MoGeSi (Cmcm) was studied in DFT-r2SCAN, where its formation enthalpy equals -0.25 eV per atom.

Rb2B4O7 (Fdd2) was studied in r2SCAN+rVV10, where its mean atomic volume equals 13.9 Å³/atom. Measurements on Rb2B4O7 (P-1) find a volume of 12.80 Å³/atom (diffraction).